{"compound": "InF", "space_group": "I4/mmm", "method": "r2SCAN+rVV10", "remark": "without LO-TO splitting", "highest Γ-point phonon frequency [cm^-1]": 310}
{"compound": "tetragonal B₂CTe", "space_group": "I4̄2d", "method": "r2SCAN meta-GGA", "harmonic mean of the directional hole effective masses [mₑ]": 0.372, "Voigt–Reuss–Hill shear modulus [GPa]": 149.8, "Hill Young's modulus EH [GPa]": 347.3, "c11 [GPa]": 350.1, "c12 [GPa]": 54.20}
{"compound": "monoclinic Zn₂CdS₃", "space_group": "Cc", "system": "2 GPa", "method": "r2SCAN meta-GGA", "εs": 8.5}
{"compound": "orthorhombic BiAu₂In", "space_group": "Pmmn", "method": "DFT (PBEsol)", "unit cell dimension a [Å]": 4.377, "lattice constant b [Å]": 5.506, "lattice constant c [Å]": 7.803, "density [g/cm^3]": 12.68, "mean nearest-neighbour (NN) spacing [Å]": 2.813}
{"compound": "orthorhombic HgCa₂F₆", "space_group": "Immm", "system": "(001) in-plane biaxial strain of +1.2%", "method": "DFT-LDA", "strain energy [meV atom⁻¹]": 1.725, "half-trace of the in-plane stress tensor (compression negative) [GPa]": 1.748}
{"compound": "tetragonal PdO", "space_group": "P42/mmc", "method": "PBEsol+DMFT", "maximum dynamically screened moment of a d shell in the paramagnetic state [μB]": 0.054, "maximum instantaneous local moment of a d shell [μB]": 0.859, "quasiparticle mass enhancement factor m*/mb": 1.194}
{"compound": "orthorhombic NaYSSe", "space_group": "Cmmm", "method": "r2SCAN meta-GGA", "volume per atom [Å^3/atom]": 24.0}
{"compound": "monoclinic Sb₄Se₄TeS", "space_group": "P2/m", "system": "(001) in-plane biaxial strain of -0.5%", "method": "HSE06+D3(BJ)", "volume per atom [Å^3/atom]": 25.6}
{"compound": "tetragonal RuLiBr₄", "space_group": "I4̄", "method": "DFT (PBEsol)", "remark": "doubtful: a missing or small moment may come from starting with too little spin, or none", "net spin moment [Bohr magnetons per atom]": 0.17}
{"compound": "scheelite-type CaMoO4", "space_group": "I41/a", "system": "-2% biaxial strain in the (001) plane", "method": "DFT-LDA", "volume per atom [Å^3/atom]": 11.9, "observed": "unstrained CaMoO4 (I41/a): volume 12.99 Å³/atom (298 K, diffraction)"}
{"compound": "alpha-AgGaO2", "space_group": "R-3m", "system": "+1.5% shear strain between [11-20] and [0001]", "method": "DFT (PBEsol)", "frequency of the lowest Γ-point optical mode (negative values denote imaginary frequencies) [cm^-1]": 83.55}
{"compound": "rhombohedral Ge₃Si₇", "space_group": "R3m", "system": "(0001) in-plane biaxial strain of +0.75%", "method": "DFT (PBEsol)", "calculated VBM–CBM gap [eV]": 0.39, "observed": "Si0.7Ge0.3 (alloy, amorphous): optical gap 1.55 eV (film, hydrogenated (a-Si1-xGex:H), glow discharge)"}
{"compound": "vacancy-ordered double perovskite rubidium hexachlorostannate(IV)", "system": "under uniaxial strain of -2% in the [001] direction", "method": "HSE06 hybrid DFT", "calculated VBM–CBM gap [eV]": 3.85, "observed": "unstrained Rb2SnCl6 (Fm-3m): optical gap 4.42 eV (powder, diffuse reflectance)"}
{"compound": "YAg", "space_group": "Pm-3m", "method": "DFT (PBEsol)", "electronic density of states near the Fermi level (within about 0.4 eV) [states/eV per atom]": 0.808, "Voigt–Reuss–Hill shear modulus [GPa]": 32.40, "Hill Young's modulus EH [GPa]": 85.10, "c11 [GPa]": 108.2, "c12 [GPa]": 59.69, "c44 [GPa]": 39.34, "observed": "C11 102.4 GPa (300 K, experiment quoted from Morris et al. 2004), C12 54 GPa (300 K, experiment quoted from Morris et al. 2004), C44 37.2 GPa (300 K, experiment quoted from Morris et al. 2004)"}
{"compound": "NaLi2As", "space_group": "R3m", "method": "HSE06 hybrid DFT", "calculated VBM–CBM gap [eV]": 0.95}
{"compound": "rhombohedral caesium hexafluoroosmate(V)", "space_group": "R3̄", "method": "vdW-DF-cx", "c44 [GPa]": 4.48, "max. atomic spin moment ms [μB]": 1.965, "VRH Poisson's ratio": 0.269, "polycrystalline longitudinal elastic wave velocity vl [km/s]": 2.227, "isotropic aggregate VS [km/s]": 1.252, "elastic-constant Debye temperature TD [K]": 157.8}